1. Li3As in Fm-3m: PBEsol length of lattice vector a 6.078 Å, ρ_calc 2.832 g/cc, average nearest-neighbor distance 2.632 Å [experimental value: a = 6.214 Å (powder X-ray diffraction); Li3As (hexagonal, P63/mmc): density 2.42 g/cm³ (calculated density)]
2. CdBr2 in P3m1: rVV10 V/N 29 A^3/atom
3. Sn2Ge2SSe3 in Pm, +1% biaxial strain in the (001) plane: r2SCAN calculated Eg (direct) 1.248 eV
4. Li2MgZnAs2 in P-4m2: PET-OMat-S (machine-learned potential) Voigt–Reuss–Hill shear modulus 40.31 GPa, aggregate Young's modulus Y (VRH) 95.91 GPa, second-order elastic constant C11 107.0 GPa, second-order elastic constant C12 22.77 GPa, second-order elastic constant C13 25.93 GPa, second-order elastic constant C33 100.6 GPa
5. LaMn2Ga2 in I4/mmm: PBEsol (remark: not the ground state) heat of formation -0.2 eV/atom
6. Ge3SeTe2 in P3m1: PBEsol lowest Γ-point phonon frequency excluding acoustic modes (imaginary reported as negative) 62.13 cm⁻¹
7. Ta3MoW4 in P4/mmm: LDA heat of formation -0.1 eV/atom
8. BaLaPd6Au4 in Immm: r2SCAN (remark: without LO-TO splitting) maximum zone-center phonon frequency (no LO-TO splitting) 214 cm⁻¹
9. Ca2MgTe3 in P-3m1: WC directional harmonic mean hole mass ⟨1/mh*⟩⁻¹ 0.333 m_e
10. BaSr3Cl4Br4 in I4mm: r2SCAN V/N 32 A^3/atom
11. YRhInAl4 in P4/mmm: HSE06 DOS within ~0.2 eV of EF 0.223 states/eV per atom
12. CsRb3Ni2O4 in Amm2: BEEF-vdW V/N 26 A^3/atom
13. IrCuMg4 in P4/mmm, on the lattice of IrCuIn4: PBEsol out-of-plane (c-axis) ρλ product 14.65 10⁻¹⁶ Ω m²
14. ZrAu2 in I4/mmm: OFR2 DOS within ~0.2 eV of EF 0.552 states/eV per atom, mean Fermi velocity ⟨vF⟩ 2.537 10⁵ m/s
15. LuHTeSe in Pm: LDA (remark: doubtful: the gap is so narrow that the bands may be inverted) electron band mass 0.44 m_e
16. MgMoO4 in Cmcm: rVV10 directional harmonic mean hole mass ⟨1/mh*⟩⁻¹ 1.424 m_e, Voigt–Reuss–Hill shear modulus 41.01 GPa, aggregate Young's modulus Y (VRH) 101.2 GPa, Voigt-Reuss-Hill Poisson ratio ν_VRH 0.233, polycrystalline P-wave velocity 5.552 km s⁻¹